In experiments on B4 Fe3 Gd1 O12 (R32), a = 9.52, c = 7.544 Å (trigonal huntite type, single crystal, 293 K, hexagonal setting, single-crystal X-ray diffraction). B4 Fe3 Gd1 O12 (space group R32, #155) was studied in optB88-vdW, where its lattice parameter a equals 9.623 Å and its lattice parameter c equals 7.615 Å.
Experimentally, ZnGa2O4 (Fd-3m) has a = 8.34 Å (H1_1 (spinel type), diffraction). Within r2SCAN+D3, cubic spinel ZnGa2O4 is found to have a lattice parameter a of 8.305 Å.
Experiment gives Sm2O3 (B-form, C2/m) an optical gap of 5.04 eV (film, 298 K, UV absorption edge). Sm2O3 (space group C2/m) (on the r2SCAN structure) was studied in DD-RSH-CAM (remark: 4f levels left out), where its calculated bandgap equals 6.5 eV.
Ba2 O6 W1 Zn1 (space group Fm-3m, #225) was studied in PBE+D3, where its formation energy from the elements equals -2.5 eV per atom.